DFT results

r2SCAN+D3(BJ) run on GaLiSSe (R3m) (remark: doubtful: the gap is so narrow that the bands may be crossed or inverted) finished: theoretical VBM–CBM gap = 0.04 eV
PET-OMAD-S (machine-learned potential) run on Lu2CaO4 (Cmcm) finished: lowest optical phonon frequency at Γ (imaginary shown as negative) = 43.14 1/cm, mean phonon thermal conductivity κph at a temperature of 300 K = 2.153 W m-1 K-1, isotopically pure lattice thermal conductivity κ_pure at room temperature, averaged over x, y and z = 2.155 W m-1 K-1
GGA-PBEsol run on Zn6ZrLa (P-6m2) finished: K0 = 87 GPa
PET-MAD-S 1.6 (machine-learned potential) run on Al2Ga2N3As (P3m1), 10 GPa (remark: without LO-TO splitting) finished: highest optical phonon frequency at Γ = 743 1/cm
GAM run on BaLuAgSe3 (Cmcm) finished: me* = 0.63 mₑ
r²SCAN run on copper thiophosphate (Pmn2_1), -0.5% equibiaxial strain in (010) finished: d_max from S to its first coordination shell = 2.315 Å, strain component in the direction normal to (010) = 0.439 %
r2SCAN+SOC run on Au2PtMg3 (P4/mmm) finished: cell volume per atom = 16.7 Å³/atom
LDA run on Al3GaN2As2 (P3m1) finished: formation energy per atom = -0.50 eV per atom
GGA-PBEsol run on cadmium cyanamide (R-3m), strained +4.5% in shear between [0001] and [11-20] finished: strain energy = 0.991 meV/atom, τ = 0.555 GPa
rVV10 run on iodine bromide (Cmcm) (remark: doubtful: it relaxed to a cell whose proportions differ from the given one's by over 8%) finished: cell volume per atom = 36.6 Å³/atom
revTPSS run on PtAuWV (Pmmm) finished: density of electronic states g(E) within roughly 0.2 eV on either side of the Fermi level = 0.871 states/eV per atom, mean Fermi velocity ⟨vF⟩ = 3.347 10⁵ m/s
OFR2 run on Ti2NAs (P6_3/mmc), same cell size and shape as Ti2NP finished: density of electronic states g(E) within roughly 0.2 eV on either side of the Fermi level = 0.302 states/eV per atom
HSE run on Sn3InAu4 (Pmm2) finished: cell volume per atom = 22.6 Å³/atom
GGA-PBEsol run on FeCa4 (Pm-3m), same cell size and shape as Ca4Pt (remark: without LO-TO splitting) finished: highest optical phonon frequency at Γ = 207 1/cm
mBEEF run on ZnBe2MgSe3S (Cm) finished: directionally averaged hole effective mass (harmonic mean) = 0.482 mₑ, E_mix (ref. MgBe2ZnSe4 and MgBe2ZnS4, both P-42m) = 8.250 meV/atom
GGA-PBEsol run on W2HgZn3O8 (P1), under uniaxial strain of -2.4% in the [001] direction finished: lowest optical phonon frequency at Γ (imaginary shown as negative) = 34.97 1/cm, average high-frequency dielectric constant = 7.385, zero-frequency electronic refractive index (directional average) = 2.717
GGA-PBEsol run on AlTi2N (P6_3/mmc), under uniaxial strain of -2% in the [1-100] direction (remark: without LO-TO splitting) finished: highest optical phonon frequency at Γ = 640 1/cm
N12 run on FeEu2H6 (Fm-3m) finished: cell volume per atom = 10.2 Å³/atom
LDA run on Si3GeSn2 (I-4m2) finished: formation energy per atom = 0.13 eV per atom
r²SCAN run on Co2SrSi2 (I4/mmm), same cell size and shape as SrCo2Ge2 finished: ⟨dNN⟩ = 2.467 Å, ⟨dNN⟩ (Si site, 4-fold coordination) = 2.265 Å
LDA run on InZrSe (P4/nmm) finished: cell volume per atom = 20.7 Å³/atom
PBEsol+DMFT run on NbSc3N4 (Cmmm) finished: maximum long-time d-shell magnetic moment in the paramagnetic phase = 0.120 μB, maximum short-time (τ = 0) d-shell moment = 1.575 μB, effective mass enhancement = 1.065
PET-MAD-S 1.6 (machine-learned potential) run on ScW2Si2 (P4/mbm) (remark: without LO-TO splitting) finished: highest optical phonon frequency at Γ = 507 1/cm
PBEsol+SOC run on Rh2Ti (P2/m) finished: density of electronic states g(E) within roughly 0.4 eV on either side of the Fermi level = 0.714 states/eV per atom
HSE run on Cu3AlS4 (I-42m) finished: lowest optical phonon frequency at Γ (imaginary shown as negative) = 91.88 1/cm
HSE06+D3 run on HgI2 (Cmc21) finished: cell volume per atom = 43.6 Å³/atom [lab value: volume 40.75 Å³/atom (diffraction)]
GGA-PBEsol run on CsLaSeTe (R3m) finished: formation energy per atom = -1.62 eV per atom
PET-OMAD-S (machine-learned potential) run on GaAlSc6Si4 (C2/m), +1.6% equibiaxial strain in (001) finished: lowest optical phonon frequency at Γ (imaginary shown as negative) = 89.29 1/cm
LDA run on Rb2K2AuICl2 (P2/m) (remark: doubtful: it includes the strain energy of another functional's geometry) finished: formation energy per atom = -1.45 eV per atom
HSEsol run on HfLaAs (P4/nmm) finished: lowest optical phonon frequency at Γ (imaginary shown as negative) = 92.91 1/cm
r²SCAN run on GaCsTe2 (C2/c), same cell size and shape as CsGaSe2 finished: static εr = 8.5
HSE run on Sr3Ga3Ge2SbO14 (P321), +3% biaxial strain in the (0001) plane, other dimensions held finished: theoretical VBM–CBM gap = 4.69 eV